Computed values

PBEsol run on CaPt2Ge2 in P4/nmm (remark: the lattice has imaginary phonons at 295 K in one or more functionals) finished: lattice constant a = 4.2557 Å, lattice constant c = 10.2167 Å
r²SCAN run on wurtzite Al0.67Sc0.33N alloyed with B at 8.33% of the cation sites, (0001) film, ε_xx = ε_yy = +2%, single SQS cell (Al28Sc16B4N48) (remark: not checked against measurements) finished: lattice constant a = 3.312 Å, lattice constant c = 4.813 Å
r2SCAN+rVV10 run on SrHfO3 perovskite with 2 H_i and 1 V_Sr per 8 f.u., unstressed, most stable arrangement identified, Pm space group, pseudo-cubic notation with a ≤ b ≤ c (remark: not checked against measurements) finished: lattice constant a = 4.046 Å, lattice constant b = 4.082 Å, lattice constant c = 4.096 Å, volume per formula unit = 67.64 Å³, mean bond angle at the anions that join octahedra = 156.8 degrees, largest deviation of a cell angle from 90° = 0.1 degrees
r²SCAN run on Li2PdGa in F-43m finished: lattice constant a = 6.046 Å
r2SCAN+rVV10 run on NaCl-type AlN with 16.7% Mg and 16.7% Zr substitution on the cation sublattice, fully relaxed Al32Mg8Zr8N48 supercell, one special quasi-random structure (remark: not checked against measurements) finished: lattice constant a = 4.208 Å
r²SCAN run on D023 Al3Zr in I4/mmm, D0₂₃ structure finished: lattice constant a = 4.0016 Å, lattice constant c = 17.2244 Å [measured: a = 4.014, c = 17.315 Å (powder X-ray diffraction)]
PBEsol run on orthorhombic MoB finished: lattice constant a = 3.1323 Å, lattice constant b = 8.4578 Å, lattice constant c = 3.0695 Å [measured: a = 3.142, b = 8.496, c = 3.072 Å (on the paper's own axes)]
r2SCAN+rVV10 run on zinc blende AlN with Ga on 8.33% of the cation sites, stress-free, one quasi-random Al44Ga4N48 cell finished: lattice constant a = 4.375 Å
PBEsol run on Hf0.5Zr0.5O2 (polar orthorhombic Pca2₁) doped with Sr on 6.25% of the cation sublattice and charge-balanced by vacancies on 3.12% of O sites, (001) film, ε_xx = ε_yy = 0%, single SQS cell (Hf15Zr15Sr2O62) (remark: not checked against measurements) finished: lattice constant a = 5.266 Å, lattice constant b = 5.040 Å, lattice constant c = 5.107 Å
LDA run on wurtzite AlN alloyed with Sc at 8.33% of the cation sites, (0001) film, ε_xx = ε_yy = +3%, single SQS cell (Al44Sc4N48) (remark: not checked against measurements) finished: lattice constant a = 3.219 Å, lattice constant c = 4.821 Å
PBEsol run on Hf-doped SrTiO3 perovskite (1 Hf replacing Ti per 4 f.u.), (001)-oriented film fully strained on LaNiO3, P4 symmetry, pseudocubic axes a ≤ b (remark: not checked against measurements; for one orientation of the dopants) finished: lattice constant a = 3.796 Å, lattice constant b = 3.796 Å, lattice constant c = 4.097 Å, volume per formula unit = 59.02 Å³, mean bond angle at the anions that join octahedra = 164.8 degrees
r²SCAN run on lanthanum-doped Al0.67Sc0.33N, hexagonal BN-like polymorph with planarity enforced, 8.33% cation-site doping, pinned to the wurtzite polymorph's (0001) surface mesh, biaxial in-plane strain of +2%, cation disorder from a single Al28Sc16La4N48 SQS (remark: not checked against measurements) finished: lattice constant a = 3.400 Å, lattice constant c = 4.605 Å
r2SCAN+rVV10 run on layered-hexagonal Ga0.75Sc0.25N (constrained flat) with O at a 6.25% anion-site fraction and cation vacancies at a 2.08% cation-site fraction for charge balance, fully relaxed Ga35Sc12N45O3 supercell, one special quasi-random structure (remark: not checked against measurements) finished: lattice constant a = 3.415 Å, lattice constant c = 4.555 Å
PBEsol run on wurtzite Al0.83Sc0.17N alloyed with La at 12.5% of the cation sites, fully relaxed Al34Sc8La6N48 supercell, one special quasi-random structure (remark: not checked against measurements) finished: lattice constant a = 3.300 Å, lattice constant c = 5.118 Å
LDA run on Zr-doped SrTiO3 perovskite (1 Zr replacing Ti per 4 f.u.), (111)-oriented film under -2% biaxial strain, space group P1, pseudocubic axes with a ≤ b ≤ c (remark: not checked against measurements; for one orientation of the dopants) finished: lattice constant a = 3.856 Å, lattice constant b = 3.873 Å, lattice constant c = 3.902 Å, volume per formula unit = 58.23 Å³, mean bond angle at the anions that join octahedra = 164.6 degrees, largest deviation of a cell angle from 90° = 1.7 degrees
LDA run on HfO2 (polar orthorhombic Pca2₁) doped with Nd on 6.25% of the cation sublattice and charge-balanced by vacancies on 1.56% of O sites, (111) film, ε_xx = ε_yy = +2%, single SQS cell (Hf30Nd2O63) (remark: not checked against measurements) finished: lattice constant a = 5.245 Å, lattice constant b = 5.043 Å, lattice constant c = 5.068 Å